DFT results

crystal, space group, case, functional, remark, result, measured
ZnSc2O4, Fd-3m, (310) surface, r2SCAN+rVV10, -, E_surf 1.68 J m⁻², -
Sr2OTe, P4/nmm, -, HSEsol, -, cell volume per atom 30.2 Å³/atom, -
ThCr2Si2C, #123, (102) surface plane, r2SCAN, -, E_surf 1.77 J m⁻², -
CdGaAsS, R3m, -, r2SCAN+rVV10, -, volumetric mass density 5.08 g cm⁻³; signed distance to the hull of all other phases (positive above) 11 meV/atom; cohesive energy (E_coh) 3.23 eV/atom, -
ZrSi2, Cmcm, -, r2SCAN, -, current spin polarization (I_maj − I_min)/(I_maj + I_min) 0.00 %; minimum plasma frequency over all directions 2.66 eV; intraband plasma frequency maximised over crystal directions 4.36 eV; resistivity scaling figure of merit ρ0 × λ 24.3 10⁻¹⁶ Ω m²; resistivity times electron mean free path along the axis where the product is smallest 18.5 10⁻¹⁶ Ω m²; ρ × λ (worst-case axis) 40.0 10⁻¹⁶ Ω m², -
Y3BeGe2, Pnma, (102) surface, r2SCAN+rVV10, -, E_surf 1.47 J m⁻², -
Li2Sn2Se3, R-3m, "temperature: 600, bands: hse06, carriers: electrons, doping: 19", "AMSET without the carriers' screening of phonons (r2SCAN's bands fitted to HSE06's, with spin-orbit coupling)", -, "n-type Seebeck coefficient S (10¹⁹ cm⁻³, 600 K, AMSET) -214 μV K⁻¹; maximum n-type power factor at 600 K (AMSET) 7.7 μW/(cm K²); peak n-type thermoelectric power factor S²σ at 600 K along the most favorable axis, from AMSET 6.3 μW/(cm K²); best-to-worst-axis S²σ ratio at 600 K from AMSET, at the electron concentration that maximizes the best-axis S²σ 3.9; maximum n-type thermoelectric figure of merit at 600 K for an assumed κL 0.21", -
ordered Cd0.2Zn0.8Se, #82, temperature: 300, Boltzmann equation in r2SCAN+rVV10, -, "average lattice thermal conductivity at room temperature (r2SCAN+rVV10) 8.35 W/(m K); smallest principal value of the lattice thermal conductivity tensor at room temperature from the Boltzmann transport equation with r²SCAN 8.15 W/(m K); lattice thermal conductivity anisotropy ratio κ_max/κ_min at room temperature (BTE, r2SCAN) 1.04; average relative linewidth ⟨Γ/ω⟩ at room temperature from the r2SCAN phonon Boltzmann equation 1.35 %; relative coherence contribution to the lattice thermal conductivity at room temperature (BTE, r2SCAN) 1.98 %", -
CsLiZnS2, #119, -, HSE06, -, calculated band gap 3.70 eV, -
Ti4N5, #87, -, "phonons alone in r2SCAN, at 300 K", -, "electron MFP at room temperature (r²SCAN, incl. SOC correction if any) 2.9 nm; phonon-limited electrical resistivity at room temperature 76.22 μΩ cm", -
Na2UTeO7, #74, "temperature: 900, bands: hse06, carriers: electrons, doping: 19", perturbation theory (r2SCAN), -, high-frequency dielectric constant used as input to AMSET 3.6, -
FeNi8, #139, -, r2SCAN, -, cell volume per atom 10.6 Å³/atom, -
GaPSe2S2, #16, -, r2SCAN+rVV10, -, formation enthalpy -0.38 eV/atom, -
LiNiMnO4, Imma, -, r2SCAN, without scattering by spins, "aa component of the lattice thermal conductivity tensor at room temperature (BTE with r2SCAN force constants) 22.33 W/(m K); b-axis lattice thermal conductivity at room temperature from the Boltzmann transport equation with r2SCAN 22.77 W/(m K); phonon thermal conductivity along the c axis at room temperature from r2SCAN Boltzmann transport calculations 17.05 W/(m K); isotropic average of the lattice thermal conductivity tensor at room temperature without isotopic disorder (phonon Boltzmann equation, r2SCAN meta-GGA) 21.14 W/(m K); κL along the highest-κ direction at room temperature (r2SCAN, BTE) 22.77 W/(m K)", -
Bi2W2O9, Pbcn, -, r2SCAN+rVV10, -, cell volume per atom 13.3 Å³/atom, "volume 13.41 Å³/atom (298 K, diffraction)"
rosiaite-type manganese antimonate, -, -, r2SCAN, -, formation enthalpy -1.65 eV/atom, -